According to DFT (PBE), iron(II) carbodiimide (FeCN2) (R-3m, no. 166) has a volume per atom of 10.2 Å³ per atom. Experiment gives FeCN2 (P63/mmc) a volume of 10.87 Å³/atom (293 K, diffraction).
At the DFT (PBE) level, Na3ScBr6 (P-31c) shows a magnetization M of 0.00 μ_B/atom.
According to DFT (PBEsol), thallium niobate (TlNbO3) (Ima2, no. 46) has a theoretical density of 7.62 g cm⁻³.
At the PBEsol+DMFT at 600 K with a fixed double counting, paramagnetic level, ScVNi2H6 (Amm2) shows a paramagnetic DMFT band gap of 0.0 eV, a correlation-induced mass enhancement calculated with DMFT of 1.6, a DMFT electronic specific heat coefficient per formula unit of 12.7 mJ/(mol K²), a largest instantaneous local magnetic moment along one axis from DMFT of 2.03 μ_B and a maximum persistent local magnetic moment along one axis in the paramagnetic state (DMFT) of 0.7 μ_B.
At the DFT (PBE) level, calcium metaantimonate (CaSb2O6) (P42/mnm, no. 136) shows a theoretical density of 5.42 g cm⁻³ and a cohesive energy of 4.62 eV atom⁻¹.
At the DFT (r2SCAN) level, Cu4La3Ba2O11 (I4mm, no. 107) shows a theoretical density of 6.65 g cm⁻³, a decomposition energy ΔE_d (compound minus competing phases) of 33 meV atom⁻¹, a cohesive energy of 5.43 eV atom⁻¹ and a N(E_F) of 0.29 per eV per atom.
According to r2SCAN+U, Na3Fe6O10 (Pna21) has a volume per atom of 13.8 Å³ per atom.
According to DFT (r2SCAN), AgLiS (P4/nmm, no. 129) has an enthalpy of formation of -0.79 eV atom⁻¹.
At the r2SCAN+U level, Co2Pa2O7 (Fd-3m) shows a magnetization M of 0.00 μ_B/atom.
According to DFT (PBE), TbSI (Pca21, no. 29) has a theoretical density of 6.07 g cm⁻³ and a decomposition energy ΔE_d (compound minus competing phases) of 80 meV atom⁻¹. Experimentally, TbSI (hexagonal) has a density of 5.11 g/cm³ (X-ray density).
According to r2SCAN+rVV10, Co2CO3Br2 (C2, no. 5) has an enthalpy of formation of -1.02 eV atom⁻¹.
According to DD-r2SCANH with spin-orbit coupling, PtCs2N2 (Immm, no. 71) has a calculated bandgap energy of 1.48 eV.
According to hybrid DFT (HSE06), Be2PN3 (Cmc21) has a calculated bandgap energy of 6.33 eV.
At the DFT (r2SCAN) level, Rh2O3 (Pbcn) shows an ε_∞ (r2SCAN) of 14.81.
At the DFT (r2SCAN) level, Mn3Os3SiAs2 (P-62m) shows a magnetization M of 1.46 μ_B/atom.
According to r2SCAN+U, FeB2O3F2 (Cm, no. 8) has a volume per atom of 9.9 Å³ per atom.
According to r2SCANh, BiBa3NaO6 (R-3c, no. 167) has a magnetization M of 0.00 μ_B/atom.
At the DFT (r2SCAN) level, Al3Ru2NiU3 (P-62m, no. 189) shows a magnetization M of 0.00 μ_B/atom.
At the r2SCAN+rVV10 level, ruthenium tetraphosphide (RuP4) (P41212, no. 92) shows an enthalpy of formation of -0.52 eV atom⁻¹.
At the r2SCAN with spin-orbit coupling level, Au3BiS3 (R3c, no. 161) shows a r²SCAN spin-splitting energy ΔE at the VBM of 30 meV, an α_R (VBM, r2SCAN) of 0.41 eV Å, a r2SCAN share of the spin texture along one axis near the VBM of 50 %, an overall uniaxial spin fraction at the valence band maximum in r²SCAN of 50 % and a r2SCAN spin splitting at the conduction band minimum of 333 meV.
At the DFT (r2SCAN) level, Sr3CoC3N3 (P63/m, no. 176) shows a magnetization M of 0.00 μ_B/atom.
According to r2SCAN+rVV10, BeMnTi (Cmcm, no. 63) has a theoretical density of 4.98 g cm⁻³, a decomposition energy ΔE_d (compound minus competing phases) of 78 meV atom⁻¹, a cohesive energy of 4.23 eV atom⁻¹ and a N(E_F) of 0.83 per eV per atom.
According to PBE+U, manganese antimonate (MnSb2O6) (P42/mnm, no. 136) has a theoretical density of 5.95 g cm⁻³ and a N(E_F) of 0.02 per eV per atom.
According to r2SCAN+rVV10, TiNi2P2 (P-3m1) has a volume per atom of 13.1 Å³ per atom.
At the r2SCAN+U level, rubidium iron molybdate (RbFeMo2O8) (P-3m1, no. 164) shows a theoretical density of 3.64 g cm⁻³ and a decomposition energy ΔE_d (compound minus competing phases) of -12 meV atom⁻¹.
At the r2SCAN+U level, TaMnBa2O6 (I4/mmm, no. 139) shows a calculated minimum direct band gap of 1.35 eV.
At the DFT (r2SCAN) level, K2CuAlP2 (Ibam) shows a decomposition energy ΔE_d (compound minus competing phases) of 37 meV atom⁻¹.
According to DFT (PBEsol), HgPbF6 (I4122, no. 98) has a calculated bandgap energy of 0.70 eV.
According to DFT (r2SCAN), Ti3In2TeO12 (Cmm2, no. 35) has a modulus of elasticity in shear of 91 GPa and an elastic modulus (E) of 238 GPa.
At the DFT (r2SCAN) level, La3Mg2SbO9 (P1) shows a magnetization M of 0.00 μ_B/atom.
At the r2SCAN+U level, Al4NiZnO8 (F-43m, no. 216) shows an enthalpy of formation of -2.86 eV atom⁻¹.
According to DFT (r2SCAN), MoWGdB6 (Pmma, no. 51) has an enthalpy of formation of -0.47 eV atom⁻¹.